* Heusler MnCo₂Si: SevenNet-0 (machine-learned potential) longitudinal sound speed in the polycrystalline material 5.859 km s⁻¹, shear sound speed (polycrystalline) 2.409 km s⁻¹, Debye temperature from elastic wave velocities 363.2 K; vs measured: Debye temperature = 520 K (calorimetric, low-temperature specific heat)
* Cu3CaTe4 [P-43m]: SevenNet-l3i5 (machine-learned potential) longitudinal sound speed in the polycrystalline material 3.077 km s⁻¹, shear sound speed (polycrystalline) 1.394 km s⁻¹, Debye temperature from elastic wave velocities 156.8 K
* Li₂HgSiSe₄ [Aem2]: PBEsol longitudinal sound speed in the polycrystalline material 3.272 km s⁻¹, shear sound speed (polycrystalline) 1.650 km s⁻¹, Debye temperature from elastic wave velocities 191.2 K
* ZrMnIrSn [F4̄3m], on the lattice of TiMnIrSn: MACE-MPA-0 (machine-learned potential) longitudinal sound speed in the polycrystalline material 5.167 km s⁻¹, shear sound speed (polycrystalline) 2.061 km s⁻¹, Debye temperature from elastic wave velocities 278.2 K